First-principles data

* MgO6P2 in P-31m, trigonal: hybrid DFT (HSE06) calculated bandgap 8.33 eV
* Ag3FrS2 in C2/m, monoclinic: DD-PBE0 calculated bandgap 3.41 eV
* Rb5TlC2O6F2 in Pm: HISS+SOC calculated bandgap 5.83 eV
* Ba2Cu2In in Immm, orthorhombic, lattice fixed to that of Ba2Ag2In: DFT-PBEsol calculated bandgap 0.00 eV
* AlGaSe4 in P1: DD-r2SCANH calculated bandgap 2.06 eV
* Hf3OZr in Pm-3m, cubic: TPSS calculated bandgap 0.00 eV
* chalcopyrite CuGaSe2, biaxial ε_∥ = +0.75%, (110) plane: hybrid DFT (HSE06) calculated bandgap 1.33 eV; vs observed: unstrained CuGaSe2 (I-42d): band gap = 1.68 eV (bulk)
* NaCl-type SeSr, biaxial ε_∥ = -2.4%, (001) plane: hybrid DFT (HSE06) calculated bandgap 2.99 eV; vs observed: unstrained SeSr (Fm-3m): band gap = 3.81 eV (single crystal, optical spectra)
* CSiSn6 in P3m1, trigonal: BEEF-vdW calculated bandgap 0.00 eV
* AgIn2PSe2 in I-4m2: CAM-B3LYP calculated bandgap 3.49 eV
* AlAsPY in R3m, rhombohedral: hybrid DFT (HSE06) calculated bandgap 1.78 eV
* BeZn3O4 in I-42m, at 7.5 GPa: DFT (r2SCAN) calculated bandgap 2.25 eV
* Pb3Se4Zn in P4/mmm, tetragonal: HISS calculated bandgap 0.62 eV
* O9PbSr3Ti2 in P-3m1, trigonal: hybrid DFT (HSE06) calculated bandgap 3.96 eV
* Cu4LiNa3S4 in C2/m, monoclinic: hybrid DFT (HSE06) calculated bandgap 1.58 eV
* Al3AsSb2 in P3m1, trigonal: rSCAN calculated bandgap 0.80 eV
* Mg2PbZnSe4 in I-42m: DFT-PBEsol calculated bandgap 1.32 eV
* AuBaGe2In in I-4m2, tetragonal: hybrid DFT (HSE06) calculated bandgap 0.00 eV
* KO2Rb in Imm2, orthorhombic: hybrid DFT (HSE06) calculated bandgap 3.54 eV
* Ga2PbTe4 in C2/m: DFT (LDA) calculated bandgap 0.00 eV
* ScZrSnN in P-3m1: hybrid DFT (HSE06) calculated bandgap 0.00 eV
* Cd4SSe4Sn in R3m, rhombohedral: DFT (LDA) calculated bandgap 0.00 eV
* Al2AsGa2Sb3 in P3m1, trigonal, biaxial ε_∥ = +1%, (11-20) plane: DFT (LDA) calculated bandgap 0.00 eV
* Pt2S2Se4Ti in P3m1, trigonal, biaxial ε_∥ = -1.5%, (0001) plane: HSE06+D3(BJ) calculated bandgap 0.00 eV
* NiPd2Sn in P4/mmm, tetragonal: DFT (r2SCAN) calculated bandgap 0.00 eV
* BiNaO6Sc2 in R3, rhombohedral: HISS calculated bandgap 3.94 eV
* Al2BiSb in I-42d, tetragonal: hybrid DFT (HSE06) calculated bandgap 1.15 eV
* As5Ga6P in C222, orthorhombic: B1WC calculated bandgap 1.45 eV
* KRb2Cu3P2 in R-3m: HISS calculated bandgap 2.33 eV
* Mg2N3V in C2/c, monoclinic, lattice fixed to that of Mg2TaN3: HISS+SOC calculated bandgap 1.87 eV
* Ca2O8Zr3 in C2/m, monoclinic: PBE0 calculated bandgap 6.24 eV
* GaPS2Se2 in P1, triclinic: DFT-PBEsol calculated bandgap 1.62 eV